HISS gives the (11-20) surface of rhombohedral ordered In0.5Al0.5Se [#160] (9.3 Å thick film) a calculated minimum direct band gap of 1.305 eV.

HISS predicts that the (001) surface of orthorhombic SrHN [#63] (8.1 Å thick film) has a calculated minimum direct band gap of 2.677 eV.

r2SCAN+rVV10 gives the (100) surface of monoclinic ordered PdSe0.5S1.5 [#4] (11.5 Å thick film) a calculated minimum direct band gap of 0.518 eV.

HSEsol gives the (010) surface of Al4PAsSb2 [Cm] (4.1 Å film) a calculated minimum direct band gap of 2.492 eV.

PBEsol+D3 predicts that a sheet of BiInTe3 [P21/m] (1 layer) has a calculated minimum direct band gap of 0.509 eV.

HSE06 predicts that the (010) surface of orthorhombic Cs2AgCuO4 [#38] (10.4 Å thick film) has a calculated minimum direct band gap of 3.008 eV.

HSE06 predicts that a (11-20)-oriented film of MgTi3O6 (film thickness ~8 Å, plane indexed on the ordered lattice) has a calculated minimum direct band gap of 0.861 eV.

r²SCAN predicts that monoclinic HfTeSe4 [#12] has a calculated minimum direct band gap of 0.786 eV.

HSE12s gives the (100) surface of monoclinic InPS2Se2 [#5] (11.8 Å thick film) a calculated minimum direct band gap of 2.619 eV.

HSE06 predicts that the (11-20) surface of rhombohedral MgLa2NbO6 [#148] (11.4 Å thick film) has a calculated minimum direct band gap of 1.268 eV.

r²SCAN gives the (100) surface of Cu2InAlTe4 [I-4] (12.2 Å film) a calculated minimum direct band gap of 1.208 eV.

vdW-DF-C09 gives monoclinic ZnMoO4 [#15] a calculated minimum direct band gap of 2.507 eV. Experimentally, ZnMoO4 (wolframite, P2/c) has a band gap of 3.22 eV.

HISS gives monoclinic CdClI [#11] a calculated minimum direct band gap of 3.995 eV.

r2SCAN+D3(BJ)-ATM gives ZrF4 [Ccce] a calculated minimum direct band gap of 6.280 eV.

PBEsol gives the (001) surface of monoclinic CsInBr2 [#15] (13.3 Å thick film) a calculated minimum direct band gap of 2.446 eV.

HSE06 gives delafossite ScAgO2 [#166] a calculated minimum direct band gap of 4.164 eV.

HSE12 gives the (010) surface of orthorhombic BaZnO2 [#33] (11.0 Å thick film) a calculated minimum direct band gap of 3.944 eV.

vdW-DF2 gives the (100) surface of tetragonal ordered CdS0.2Se0.8 [#82] (19.1 Å thick film) a calculated minimum direct band gap of 0.365 eV.

HSE06 gives the (11-20) surface of trigonal MgZn2O3 [#164] (9.0 Å thick film) a calculated minimum direct band gap of 2.316 eV. When MgZn2O3 (alloy, P63mc) is measured, the band gap is 3.99 eV (film, optical transmission).

HISS gives the (010) surface of monoclinic Al2NP [#8] (8.7 Å thick film) a calculated minimum direct band gap of 2.379 eV.

HSEsol predicts that the (100) surface of tetragonal Cs2NiH4 [#139] (9.1 Å thick film) has a calculated minimum direct band gap of 2.674 eV.

N12-SX predicts that a (11-20) film of KZnP (about 8 Å thick) has a calculated minimum direct band gap of 2.277 eV.

HSE06 gives the (11-20) surface of hexagonal Y2LuScO6 [#187] (5.4 Å thick film) a calculated minimum direct band gap of 3.783 eV.

HSE06+D3 gives a free-standing 2D crystal of monoclinic ordered Hf0.5Zr0.25Ti0.25Se2 [#3] (2 monolayers) a calculated minimum direct band gap of 0.867 eV.